Simulation summary

crystal & symmetry & case & lab value & method & remark & result \\
\hline
orthorhombic Ta$_2$O$_5$ & Cmmm & +1.5% shear deformation between [001] and [100] & unstrained Ta2O5 (Amm2): band gap 4.0 eV (powder, diffuse reflectance) & WC & - & theoretical lowest direct bandgap 2.768 eV \\
tetragonal RuO$_2$ & P4$_2$/mnm & (110)-plane biaxial strain: +3% & - & r2SCAN meta-GGA & - & relative change in the (110) interplanar spacing -1.370 % \\
monoclinic GaAl$_3$P$_3$Sb & Cm & - & - & HSE06 hybrid DFT & without LO-TO splitting & highest Γ-point phonon frequency 428 cm^-1 \\
tetragonal MgZr$_3$ & I4/mmm & (001)-plane biaxial strain: +0.75% & - & PET-MAD-S 1.6 (machine-learned potential) & - & lowest q = 0 optical phonon frequency ν$_{opt}$ (minus sign if imaginary) 88.04 cm^-1 \\
Sr4TeSI2 & P2/m & - & - & r2SCAN meta-GGA & - & mass density 4.568 g/cm3; average nearest-neighbour interatomic distance 3.131 Å; cell parameter a 7.966 Å; cell parameter along the b axis 4.549 Å; lattice parameter c 8.093 Å; angle between the a and c axes of the conventional cell 108.8 deg \\
hexagonal Sc$_2$AsTe & P6$_3$/mmc & (0001)-plane biaxial strain: -1% & - & r2SCAN meta-GGA & without LO-TO splitting & highest Γ-point phonon frequency 268 cm^-1 \\
double perovskite Cs₂AgTlCl₆ & - & - & - & SevenNet-l3i5+D3(BJ) (machine-learned potential) & - & E$_{form}$ -1.37 eV per atom \\
tetragonal ReAlSn & I4mm & - & - & SevenNet-0 (machine-learned potential) & without LO-TO splitting & highest Γ-point phonon frequency 290 cm^-1 \\
monoclinic AsTe$_2$ & C2/m & +1.5% shear deformation between [001] and [010] & - & r2SCAN meta-GGA & without LO-TO splitting & highest Γ-point phonon frequency 204 cm^-1 \\
orthorhombic Sr$_2$Y$_2$AgAuSe$_6$ & Amm2 & - & - & MACE-MPA-0 (machine-learned potential) & without LO-TO splitting & highest Γ-point phonon frequency 184 cm^-1 \\
monoclinic InGaAlSb$_3$ & Cm & - & - & B1WC & - & theoretical band-gap energy 0.95 eV \\
trigonal MgLaCuP$_2$ & P3m1 & (11$\bar{2}$0)-plane biaxial strain: -0.8% & - & DFT (PBEsol) & - & lowest q = 0 optical phonon frequency ν$_{opt}$ (minus sign if imaginary) 103.2 cm^-1 \\
orthorhombic GeSi$_3$ & Cmcm & (001)-plane biaxial strain: -1.5% & - & DFT (PBEsol) & - & theoretical lowest direct bandgap 0.254 eV \\
In4BAs5 & I-4 & - & - & PBE0 & - & theoretical lowest direct bandgap 1.427 eV \\
rhombohedral LuAgSSe & R$\bar{3}$m & - & - & r2SCAN meta-GGA & - & hole effective mass m$_h$* harmonically averaged over directions 0.969 m_e \\
LaLuPt2 & Amm2 & - & - & HSE06 hybrid DFT & - & lowest q = 0 optical phonon frequency ν$_{opt}$ (minus sign if imaginary) 65.86 cm^-1 \\
In5AgS8 & F-43m & - & - & PET-OMAD-S (machine-learned potential) & - & volume 22.6 Å³/atom \\
rhombohedral SrPdF$_6$ & R$\bar{3}$ & - & - & N12 & - & volume 16.5 Å³/atom \\
hexagonal ZrW$_2$AlC$_2$ & P6$_3$/mmc & - & - & PET-OMAD-S (machine-learned potential) & - & K$_0$ 216 GPa \\
Sr2Al2Si2P3N3 & P1 & - & - & PET-OMAD-S (machine-learned potential) & - & polycrystalline shear wave velocity 3.993 km s⁻¹; θ$_D$ from elastic constants 517.7 K \\
hexagonal Sn$_2$GeSi & P$\bar{6}$m2 & - & - & PBEsol+D3(BJ) & - & E$_{form}$ 0.07 eV per atom \\
orthorhombic K$_4$IBrCl$_2$F$_4$ & Amm2 & (001)-plane biaxial strain: -3% & - & r2SCAN meta-GGA & - & relative change in the (001) interplanar spacing 5.013 % \\
monoclinic Ba$_2$MgCdZn$_2$Se$_6$ & C2/m & (010)-plane biaxial strain: -1.6% & - & PET-MAD-S 1.6 (machine-learned potential) & - & volume 25.2 Å³/atom \\
rhombohedral Y$_4$InAl$_2$N$_7$ & R3m & keeping the Sc$_4$InAl$_2$N$_7$ lattice & - & HSE06 hybrid DFT & - & theoretical lowest direct bandgap 1.993 eV \\